DFT results

Formula  Symmetry  Method  Cohesive energy [eV atom⁻¹]  experiment
MgHgO2  #166  AFQMC  3.599  -
TeS  C2  AFQMC  2.647  -
AlB2P2Sb  P3m1  AFQMC  4.344  -
AsSCl  #156  AFQMC  2.783  -
BaSrSbCl  R3m  AFQMC  3.748  -
zinc-blende AlP  F-43m  AFQMC  4.307  cohesive energy 4.31 eV per atom (with the zero-point energy taken out)
BaSrO4  #65  AFQMC  4.502  -
NaAgC2  #123  AFQMC  4.406  -